compound & space group & system & lab value & theory & remark & ω_max(Γ) [1/cm] \\
\hline
K2CaCdSb2 & P-4m2, no. 115 & +2.4% axial strain along [100] at fixed cross-section & - & PET-MAD-S 1.6 (machine-learned potential) & without LO-TO splitting & 203 \\
Rb5NaO2Te & P4/mmm, no. 123 & - & - & r2SCAN & without LO-TO splitting & 426 \\
ordered Mg0.25Zn0.75S0.25Se0.75 & Cm, no. 8 & - & - & PBEsol & without LO-TO splitting & 338 \\
AlB2-type CrB2 & P6/mmm & +1.5% shear strain between [1-100] and [11-20] & - & PBEsol & without LO-TO splitting & 958 \\
SnPt2S4Se2 & P3m1, no. 156 & uniaxial [1-100] strain of +3% & - & r2SCAN+D3(BJ) & without LO-TO splitting & 337 \\
WZr3C4 & Amm2, no. 38 & - & - & r2SCAN & without LO-TO splitting & 733 \\
Al3AsSb2 & Imm2 & at 1.5 GPa & - & PBEsol & without LO-TO splitting & 354 \\
KNaCu2Se2 & P-3m1 & - & - & PBEsol & without LO-TO splitting & 206 \\
BaHOBr & P63mc, no. 186 & - & - & PBEsol & without LO-TO splitting & 3612 \\
AgHg2GaSe4 & I-42m, no. 121 & - & - & LDA & without LO-TO splitting & 244 \\
Cu2CdTiS2Se2 & Fmm2 & - & - & LDA & without LO-TO splitting & 419 \\
h-BN & P63/mmc, no. 194 & at 8 GPa & BN (hexagonal, AA' stacking, P63/mmc) at ambient pressure: highest zone-centre phonon 1367 cm⁻¹ (infrared spectroscopy) & rev-vdW-DF2 & without LO-TO splitting & 1372 \\
ordered Ti1.5Zr1.5MoC4 & P3m1, no. 156 & - & - & PBEsol & without LO-TO splitting & 758 \\
SrCd2O3 & Immm, no. 71 & - & - & r2SCAN+D4 & without LO-TO splitting & 566 \\
Zr3S2Se4 & R3, no. 146 & - & - & GFN1-xTB (tight binding) & doubtful: it relaxed to a cell whose proportions differ from the given one's by over 8%; without LO-TO splitting & 259 \\
LaYO3 & P3m1, no. 156 & (0001) plane strained biaxially by -1.5% & - & PBEsol & without LO-TO splitting & 491 \\
Hf6Ag5Au & Cmm2, no. 35 & - & - & PET-OMat-S (machine-learned potential) & without LO-TO splitting & 159 \\
MgSe2 & R-3m, no. 166 & +3.6% (0001) biaxial strain, out-of-plane dimension fixed & - & LDA & without LO-TO splitting & 260 \\
Y4Pt3Pd & P4/mmm, no. 123 & - & - & PBEsol & without LO-TO splitting & 203 \\
Cd3Hg3S2Se4 & P-3m1, no. 164 & using the Cd3Sn3S2Se4 cell parameters & - & r2SCAN & without LO-TO splitting & 230 \\
Ti3AuN & Pm-3m, no. 221 & (001) plane strained biaxially by +3% & - & HISS & doubtful: the cells may be in different spin or electronic states, so their differences needn't come from the stated change; without LO-TO splitting & 695 \\
Ga2SbS4 & I4/m, no. 87 & - & - & r2SCAN & without LO-TO splitting & 394 \\
Ti2PtCuAl2 & P-6m2, no. 187 & - & - & HSE06 & without LO-TO splitting & 358 \\
NbCo4Al5 & P4/mmm, no. 123 & - & - & MACE-MPA-0 (machine-learned potential) & without LO-TO splitting & 374 \\